DFT results

LDA run on trigonal Al3 B3 N4 Sb2 in P3m1 (remark: doubtful: it includes the strain energy of another functional's geometry) finished: formation energy from the elements = -0.03 eV per atom
revPBE run on monoclinic Li2 Nb1 O6 Ta1 in C2 finished: calculated band gap = 3.84 eV
r2SCAN run on rhombohedral C1 Hf3 N3 Zr1 in R3m, +1% uniaxial strain along [0001], other dimensions held finished: D(E) averaged from about 0.2 eV below to about 0.2 eV above EF = 0.281 states/eV per atom
LDA run on cubic ordered Si0.5Sn0.5 in Pm-3m finished: formation energy from the elements = 0.52 eV per atom
PBE+D2 run on Si7C4Ge3 in R3m, at 3 GPa finished: D(E) averaged from about 0.4 eV below to about 0.4 eV above EF = 0.237 states/eV per atom
GFN1-xTB (tight binding) run on monoclinic Al3 In2 N1 P4 in Cm, +1% biaxial strain in the (010) plane finished: average volume per atom = 21.5 A^3/atom
PBEsol run on orthorhombic Nb1 Si6 V2 in C222 finished: D(E) averaged from about 0.2 eV below to about 0.2 eV above EF = 0.512 states/eV per atom
r2SCAN run on high tridymite (silica), +2.4% uniaxial strain along [11-20] finished: calculated smallest direct gap = 5.979 eV; vs experimental value: unstrained SiO2 (P42/mnm): optical gap = 8.75 eV (single crystal, 290 K, optical absorption threshold)
PBE run on TiSeTe, sheet (remark: doubtful) finished: vacuum work function = 4.82 eV
Stillinger-Weber (force field) run on trigonal Cd6 S5 Te1 in P3m1, -1.5% biaxial strain in the (0001) plane finished: average volume per atom = 25.6 A^3/atom
LAK run on tetragonal O6 Sr2 Ti1 Zr1 in P4/mmm, at 6 GPa finished: calculated smallest direct gap = 2.780 eV
PBEsol run on monoclinic Co1 Ge1 Ni1 Si1 in P21, -1.5% biaxial strain in the (010) plane (remark: doubtful) finished: longest Si bond length in the first coordination shell = 2.808 Å
rev-vdW-DF2 run on AlB4N4As in Cm finished: calculated band gap = 0.00 eV
PBE run on tetragonal O8 Ti3 V1 in P-4m2, at 5 GPa finished: D(E) averaged from about 0.4 eV below to about 0.4 eV above EF = 0.231 states/eV per atom, electron spin polarization in an energy window around EF = 89.57 %, highest spin magnetic moment among all atomic sites = 0.776 μB
PBE run on trigonal Al1 B1 N2 in P3m1 finished: formation energy from the elements = -0.92 eV per atom
PET-OMat-S (machine-learned potential) run on VTi2ZrN4 in P2/m (remark: without LO-TO splitting) finished: highest optical phonon frequency at Γ = 617 cm^-1
SevenNet-0 (machine-learned potential) run on rhombohedral Co1 Ni1 Ru2 Si8 in R-3m finished: lowest ω_opt(Γ) (< 0 if imaginary) = 26.08 cm^-1
PET-OMAD-S (machine-learned potential) run on monoclinic Ag1 Al1 Cu1 in C2/m, -1.5% biaxial strain in the (001) plane finished: strain energy = 2.741 meV per atom, mean biaxial stress (tension positive) = -1.779 GPa
PBEsol run on tetragonal Cu2 Ga1 In1 Se4 in I-4, -2.4% biaxial strain in the (001) plane finished: lattice constant a = 5.526 Å, cell length c = 11.70 Å, theoretical density = 5.833 g/cm^3, mean NN distance = 2.408 Å, shortest bond length from Ga to its first coordination sphere = 2.431 Å, longest Ga bond length in the first coordination shell = 2.431 Å
PET-OMat-S (machine-learned potential) run on hexagonal In (indium) in P63/mmc (remark: without LO-TO splitting) finished: highest optical phonon frequency at Γ = 100 cm^-1
PBE run on MnS in R-3m, -0.75% biaxial strain in the (0001) plane finished: average volume per atom = 16.7 A^3/atom; vs experimental value: unstrained MnS (F-43m): volume = 21.95 Å³/atom (diffraction)
PBEsol run on rhombohedral Au1 Pd1 in R-3m, -1% biaxial strain in the (0001) plane finished: lattice constant a = 2.804 Å, cell length c = 13.90 Å, theoretical density = 15.96 g/cm^3, mean NN distance = 2.804 Å, shortest bond length from Au to its first coordination sphere = 2.804 Å, longest Au bond length in the first coordination shell = 2.827 Å
PBEsol run on trigonal ordered ZnS0.5Se0.5 in P3m1 finished: lattice constant a = 3.882 Å, cell length c = 19.08 Å, theoretical density = 4.838 g/cm^3, mean NN distance = 2.349 Å, shortest interatomic distance involving Zn = 2.315 Å
PBE run on monoclinic Cd3 Se1 Te2 in Cm, -0.5% uniaxial strain along [001] finished: electron band mass = 0.06 mₑ